1. hcp Au (space group #194), biaxially strained by +1% in the (11-20) plane, cell otherwise fixed: PBEsol+D3 calculated VBM–CBM gap 0.00 eV [observed: unstrained Au (Fm-3m): band gap 0 eV (a metal, no gap)]
2. GeAs2S2Te2 (space group #8): r2SCAN meta-GGA density 4.584 g/cm^3, average nearest-neighbor distance 2.407 Å, lattice parameter a 13.68 Å, cell length b 5.562 Å, lattice parameter c 11.59 Å, interaxial angle β in the conventional cell 117.1 °
3. NbOBrI, freestanding sheet, biaxially strained in plane by +3%: rVV10 electron affinity χ 4.45 eV
4. BaSrTi2O6 (barium strontium titanium oxide) (space group #225): r2SCAN meta-GGA calculated VBM–CBM gap 2.12 eV [observed: Ba0.5Sr0.5TiO3 (alloy, Pm-3m): optical gap 3.96 eV (film)]
5. Cd2ZnS2Se (space group P3m1), +2.25% biaxial strain in the (0001) plane: Stillinger-Weber (force field) atomic volume 24.8 Å³ per atom
6. ordered In0.5Al0.5N (space group #156), +2% (11-20) biaxial strain: HSE06@PBE calculated VBM–CBM gap 1.76 eV [observed: In0.5Al0.5N (alloy, wurtzite, P63mc): optical gap 2.56 eV (film, sputtered on sapphire, degenerate n-type 10^20-10^21 cm-3, Burstein-Moss shifted)]
7. ZrTaN2 (zirconium tantalum nitride) (space group #123): DFT-LDA density of states within about 0.2 eV of the Fermi energy 0.393 states/eV per atom
8. HfMg4SiO8 (space group #12), ε_[010] = +1%, uniaxial: SCAN atomic volume 10.6 Å³ per atom
9. CdZnS2 (space group Cm), +1% uniaxial strain along [001]: AM05+U calculated VBM–CBM gap 1.62 eV
10. TaAs (tantalum arsenide) (space group #194): HSEsol calculated VBM–CBM gap 0.00 eV
11. ordered Ge1.5Si1.5N4 (space group #146), -1.5% (0001) biaxial strain: MACE-MPA-0+D3(BJ) (machine-learned potential) atomic volume 10.3 Å³ per atom
12. ZrPbO2Se (space group #123): GGA-PBE lowest zone-center optical phonon frequency (negative if imaginary) -169.3 1/cm
13. InSc2AlN4 (indium scandium aluminum nitride) (space group #115), -0.75% (001) biaxial strain: DFT-LDA atomic volume 13.2 Å³ per atom
14. C14 Laves phase Fe2Nb (space group #194), +2% (0001) biaxial strain: GGA-PBE density of states within about 0.4 eV of the Fermi energy 1.391 states/eV per atom, degree of spin polarisation around E_F -5.75 %, highest spin moment of any atom 1.467 Bohr magnetons, average in-plane stress (σ_xx + σ_yy)/2 (tensile > 0) 6.336 GPa
15. Y3Ni13B2 (yttrium nickel boride) (space group #191), +1.5% (0001) biaxial strain: TPSS magnetization M 0.08 Bohr magnetons per atom [observed: unstrained Y3Ni13B2 (phase not stated): saturation moment per atom 0.0139 μB (5 K, in 5 T, weak ferromagnetism)]
16. TaNbC (space group P-3m1), +1.5% biaxial strain in the (11-20) plane: HSE06 hybrid DFT (remark: doubtful: the step to a band edge, which was taken from another method's bands, may not hold here) calculated VBM–CBM gap 0.00 eV